Sr3Cu4Al2 in C2/m, K substituting for Sr (15-fold site), 1 in 9
functional: DFT (r2SCAN)
lattice parameter a: 11.29 Å
cell parameter along the b axis: 4.345 Å
unit cell dimension c: 8.649 Å
average bond length at the dopant site (15 nearest neighbors): 3.573 Å
per-atom volume change ΔV/V_0: 0.917 %

Au2CaO4 in No. 88, point defect S_O, 1 in every 16 substituted
functional: hybrid DFT (HSE06)
lattice parameter a: 6.107 Å
unit cell dimension c: 10.19 Å
average bond length at the dopant site (2 nearest neighbors): 2.243 Å
per-atom volume change ΔV/V_0: 4.122 %

Li2LaBiSe4 in P2/m
functional: DFT (r2SCAN)
lattice parameter a: 7.006 Å
cell parameter along the b axis: 4.216 Å
unit cell dimension c: 7.275 Å

AuMoV2, thin film exposing the (100) face, ca. 9 Å thick, in the ordered crystal's own setting
functional: DFT-PBEsol
lattice parameter a: 3.078 Å
cell parameter along the b axis: 12.28 Å

GaIn5As5Sb in No. 8
functional: DFT (r2SCAN)
lattice parameter a: 16.05 Å
cell parameter along the b axis: 4.315 Å
unit cell dimension c: 10.27 Å

BiSn4La3 in No. 140
functional: DFT (r2SCAN)
lattice parameter a: 8.780 Å
unit cell dimension c: 12.66 Å

IrSnSe4 in C2/m
functional: r²SCAN+D3(BJ)
lattice parameter a: 11.51 Å
cell parameter along the b axis: 3.710 Å
unit cell dimension c: 6.650 Å

Cu3AsS2Se2 in No. 5, point defect P_As, 1 in every 4 substituted
functional: DFT (r2SCAN)
lattice parameter a: 11.93 Å
cell parameter along the b axis: 5.385 Å
unit cell dimension c: 5.400 Å
average bond length at the dopant site (4 nearest neighbors): 2.197 Å
per-atom volume change ΔV/V_0: -1.305 %

Al15SiP12As4 in Imm2
functional: DFT (r2SCAN)
lattice parameter a: 7.833 Å
cell parameter along the b axis: 7.836 Å
unit cell dimension c: 21.82 Å

ZrCa6Se8 in No. 139, point defect P_Se (6-fold site), 1 in every 16 substituted
functional: DFT (r2SCAN)
lattice parameter a: 8.318 Å
unit cell dimension c: 11.78 Å
average bond length at the dopant site (6 nearest neighbors): 2.905 Å
per-atom volume change ΔV/V_0: -0.281 %

Sn3NiPd2La3 in No. 157, point defect Al_Sn, 1 in every 9 substituted
functional: DFT (r2SCAN)
lattice parameter a: 7.651 Å
unit cell dimension c: 4.111 Å
average bond length at the dopant site (12 nearest neighbors): 3.136 Å
per-atom volume change ΔV/V_0: -0.946 %

ordered HfS0.75Se1.25 in No. 156, point defect Sb_Se (site 4 of 5), 1 in every 20 substituted
functional: r²SCAN+D3(BJ)
lattice parameter a: 3.703 Å
unit cell dimension c: 24.51 Å
average bond length at the dopant site (3 nearest neighbors): 2.909 Å
per-atom volume change ΔV/V_0: 0.459 %

MnTiS4 in No. 12
functional: r²SCAN+rVV10
lattice parameter a: 12.80 Å
cell parameter along the b axis: 3.377 Å
unit cell dimension c: 5.812 Å
ρ: 3.409 g/cm3
mean NN distance: 2.361 Å
average distance from Ti to its 6 nearest neighbors: 2.412 Å

VZrN2 in No. 141
functional: DFT (r2SCAN)
remark: not the ground state
lattice parameter a: 4.446 Å
unit cell dimension c: 8.789 Å

Ni2CuTeO6 in No. 146, point defect Li_Cu, 1 in every 4 substituted
functional: DFT (r2SCAN)
remark: doubtful
lattice parameter a: 5.087 Å
unit cell dimension c: 13.85 Å
average bond length at the dopant site (3 nearest neighbors): 1.997 Å
per-atom volume change ΔV/V_0: -0.872 %

L12 FeNi3, point defect Pd_Ni, 1 in every 24 substituted
functional: DFT-PBEsol
lattice parameter a: 3.505 Å
average bond length at the dopant site (12 nearest neighbors): 2.524 Å
per-atom volume change ΔV/V_0: 1.463 %

RbSb in No. 19
functional: DFT (r2SCAN)
lattice parameter a: 7.258 Å
cell parameter along the b axis: 7.409 Å
unit cell dimension c: 12.92 Å
ρ: 3.962 g/cm3
mean NN distance: 3.274 Å
minimum distance between any two atoms: 2.866 Å
measured: a = 7.197, b = 7.315, c = 12.815 Å (diffraction, on the paper's own axes), density 4.08 g/cm³ (X-ray)

SrCuGa6 in P4/mmm
functional: DFT (r2SCAN)
lattice parameter a: 4.381 Å
unit cell dimension c: 7.869 Å
ρ: 6.260 g/cm3
mean NN distance: 2.629 Å
average distance from Sr to its 16 nearest neighbors: 3.379 Å

ordered Cd0.25Zn0.75Se0.25Te0.75 in No. 160
functional: DFT (r2SCAN)
lattice parameter a: 4.328 Å
unit cell dimension c: 42.35 Å

GaPtCoTi, thin film exposing the (100) face, roughly 10 angstroms thick
functional: DFT-PBEsol
lattice parameter a: 3.855 Å
cell parameter along the b axis: 7.187 Å
mean NN distance: 2.528 Å
vertical height h between the lowest and highest atoms: 8.241 Å

fluorite-type CoSi2 in Fm-3m, In substituting for Co, 1 in 16
functional: DFT (r2SCAN)
lattice parameter a: 5.371 Å
average bond length at the dopant site (8 nearest neighbors): 2.625 Å
per-atom volume change ΔV/V_0: 3.176 %

GaRaAs in No. 156
functional: hybrid DFT (HSE06)
lattice parameter a: 4.391 Å
unit cell dimension c: 5.485 Å
ρ: 6.721 g/cm3
mean NN distance: 2.939 Å
minimum distance between any two atoms: 2.711 Å

Bi3Ga3Y10 in No. 189
functional: DFT (r2SCAN)
lattice parameter a: 8.836 Å
unit cell dimension c: 6.586 Å

zinc oxide (ZnO), point defect Pd_Zn, 1 in every 18 substituted
functional: DFT (r2SCAN)
lattice parameter a: 3.256 Å
unit cell dimension c: 5.215 Å
average bond length at the dopant site (4 nearest neighbors): 2.155 Å
per-atom volume change ΔV/V_0: 1.374 %

Al2NiPt in No. 225
functional: DFT (r2SCAN)
lattice parameter a: 5.949 Å
ρ: 9.708 g/cm3
mean NN distance: 2.576 Å
minimum distance between any two atoms: 2.576 Å

PdIn in Pm-3m, Be substituting for Pd, 1 in 16
functional: DFT (r2SCAN)
lattice parameter a: 3.264 Å
average bond length at the dopant site (8 nearest neighbors): 2.823 Å
per-atom volume change ΔV/V_0: -0.303 %

Sc4SbS3 in No. 194
functional: DFT (r2SCAN)
lattice parameter a: 3.766 Å
unit cell dimension c: 25.22 Å

Zn3SeTe2 in No. 25, point defect As_Te (site 2 of 3), 1 in every 8 substituted
functional: DFT (r2SCAN)
lattice parameter a: 4.192 Å
cell parameter along the b axis: 12.61 Å
unit cell dimension c: 5.886 Å
average bond length at the dopant site (4 nearest neighbors): 2.411 Å
per-atom volume change ΔV/V_0: -2.250 %

CaB2H8 in P42/m
functional: hybrid DFT (HSE06)
lattice parameter a: 6.814 Å
unit cell dimension c: 4.365 Å
measured: a = 6.88, c = 4.32 Å (powder, synchrotron X-ray diffraction)

hafnium silicate (HfSiO4) in No. 141, point defect Cd_Hf, 1 in every 6 substituted
functional: DFT (r2SCAN)
lattice parameter a: 6.584 Å
unit cell dimension c: 6.025 Å
average bond length at the dopant site (8 nearest neighbors): 2.317 Å
per-atom volume change ΔV/V_0: 1.874 %

tantalum phosphide (TaP) in No. 109, point defect S_P, 1 in every 18 substituted
functional: DFT (r2SCAN)
lattice parameter a: 3.318 Å
unit cell dimension c: 11.42 Å
average bond length at the dopant site (6 nearest neighbors): 2.534 Å
per-atom volume change ΔV/V_0: -0.195 %

NbW4S5Se5, Br substituting for Se (site 1 of 5) in a sheet, 1 in 10
functional: DFT (r2SCAN)
lattice parameter a: 3.288 Å
cell parameter along the b axis: 28.40 Å
vertical height h between the lowest and highest atoms: 3.594 Å
average bond length at the dopant site (3 nearest neighbors): 2.633 Å
areal strain based on area per atom: -0.248 %